Calculated properties

Crystal & Space group & System & Method & Remark & Result & experiment \\
\hline
Y2Co2RhGe & C2/m, #12 & - & PBEsol+SOC & - & near-Fermi-level density of states (DOS, window half-width ≈ 0.2 eV) 0.871 states/eV per atom & - \\
HfAu3S4 & P-43m, #215 & - & HISS & - & calculated E_gap 0.00 eV & - \\
W5Cr & P4/mmm & - & r²SCAN & - & lowest zone-center optical phonon frequency (negative if imaginary) 90.56 cm^-1 & - \\
CsScW2O8 & P-3m1, #164 & - & HSE & - & calculated E_gap 5.80 eV & - \\
zinc silicate phase III & - & +0.5% biaxial strain in the (010) plane & r²SCAN & - & a-axis lattice constant 10.33 Å; cell parameter along the b axis 6.625 Å; unit cell dimension c 5.090 Å; density ρ 4.249 g/cc; average nearest-neighbor distance 1.725 Å; minimum first-shell coordination distance d_min of O 1.629 Å & Zn2SiO4 (Pnma): a = 10.29, b = 6.671, c = 5.069 Å (synchrotron powder XRD, on the paper's own axes); unstrained Zn2SiO4 (willemite, R-3): density 4 g/cm³ (specific gravity of mineral) \\
In3NbO4 & Imm2, #44 & - & r²SCAN & - & static k value 23.8 & - \\
2H-SnS2 & P-3m1 & +3% shear strain between [11-20] and [1-100] & PBE0 & - & calculated E_gap 2.73 eV & unstrained SnS2 (2H polytype, hexagonal layered, P-3m1): band gap 2.25 eV (single crystal, 300 K, FTIR optical absorption) \\
ferroelectric lithium niobate & R3c, #161 & +2% biaxial strain in the (0001) plane & MN15-L & - & calculated E_g^dir 4.274 eV & unstrained LiNbO3 (R3c): smallest direct gap 3.8 eV (single crystal, optical absorption) \\
SrN3Br & P21/m, #11 & - & vdW-DF-cx & - & volume 17.7 Å3/atom & - \\
TiWCAs & P63mc, #186 & - & r²SCAN & - & volume 13.2 Å3/atom & - \\
Pd3Se2 & R32, #155 & at 7.5 GPa & HSEsol & - & near-Fermi-level density of states (DOS, window half-width ≈ 0.2 eV) 0.262 states/eV per atom & - \\
ScZnAg2 & P4mm, #99 & - & r²SCAN & - & density ρ 7.627 g/cc; average nearest-neighbor distance 2.804 Å; a-axis lattice constant 3.341 Å; unit cell dimension c 6.359 Å; average Zn-site bond length (14 nearest neighbors) 3.016 Å & - \\
Sc4SSe3Te2 & R3m, #160 & on the lattice of In4SSe3Te2 & r²SCAN+D3(BJ) & - & lowest zone-center optical phonon frequency (negative if imaginary) 14.89 cm^-1 & - \\
CdHg2STe2 & C222, #21 & - & HSE & - & calculated E_gap 0.00 eV & - \\
Ta3Mo3Al2C4 & P-3m1 & - & GGA-PBEsol & - & lowest zone-center optical phonon frequency (negative if imaginary) 54.96 cm^-1 & - \\
zirconium silicon telluride & P4/nmm, #129 & - & r²SCAN+rVV10 & - & volume 22.4 Å3/atom & volume 21.58 Å³/atom (diffraction) \\
CaInVF6 & P312, #149 & - & DFT-LDA & doubtful: it includes the strain energy of another functional's geometry & formation enthalpy -3.13 eV/atom & - \\
Mo2AuC & R3m, #160 & - & r²SCAN+SOC & - & volume 13.8 Å3/atom & - \\
YPt3B & P4mm & - & DFT-LDA & - & volume 15.2 Å3/atom & - \\
Hg6S3Se2Te & P3m1 & - & r²SCAN+rVV10 & - & formation enthalpy -0.20 eV/atom & - \\
MgZnSSe & P-4m2, #115 & +1% biaxial strain in the (001) plane & GGA-PBEsol & without LO-TO splitting & highest-frequency Γ mode without LO–TO splitting 371 cm^-1 & - \\
ZrAgGa & P-6m2, #187 & - & r²SCAN & - & density ρ 8.142 g/cc; average nearest-neighbor distance 2.737 Å; a-axis lattice constant 4.486 Å; unit cell dimension c 3.146 Å; average Ga-site bond length (3 nearest neighbors) 2.590 Å & - \\
HfS3 & P21/m & +2% uniaxial strain along [100] & HSE06+D3 & without LO-TO splitting & highest-frequency Γ mode without LO–TO splitting 554 cm^-1 & unstrained HfS3 (ZrSe3 type, P21/m): highest zone-centre phonon 525 cm⁻¹ (Bu mode, S-S pair stretch, infrared transmission) \\
Al4SeS3 & Cm & - & PBEsol+D3(BJ) & - & formation enthalpy -0.82 eV/atom & - \\
RbLiCl2 & P4/nmm, #129 & - & GGA-PBEsol & - & calculated E_g^dir 5.170 eV & - \\
K2LiI2Br & Immm, #71 & - & GGA-PBEsol & doubtful & reciprocal of the direction-averaged inverse hole effective mass 1.268 m0 & - \\
zircon-type lutetium phosphate & I41/amd, #141 & - & GGA-PBEsol & - & incompressibility 157 GPa & bulk modulus 184 GPa (powder, high-pressure X-ray diffraction) \\
MgHg3S4 & P-43m & - & r²SCAN & - & calculated E_gap 0.77 eV & - \\
Sc4Au3In & R-3m, #166 & at 3 GPa & DFT-LDA & - & near-Fermi-level density of states (DOS, window half-width ≈ 0.2 eV) 0.831 states/eV per atom & - \\
Hg2Ge2Sb3As & C2, #5 & - & r²SCAN & - & average Sb-site bond length (4 nearest neighbors) 2.733 Å & - \\
SrB2Te4 & Cccm, #66 & - & r²SCAN & - & lowest zone-center optical phonon frequency (negative if imaginary) 40.22 cm^-1; average κ_L at 300 K 2.819 W/m-K; Tr(κ_L)/3 at 300 K with zero isotopic mass variance 2.928 W/m-K & - \\
zircon-type lutetium orthovanadate & - & +1% uniaxial strain along [110] & r²SCAN & - & volume 12.8 Å3/atom & unstrained LuVO4 (I41/amd): volume 12.80 Å³/atom (298 K, diffraction) \\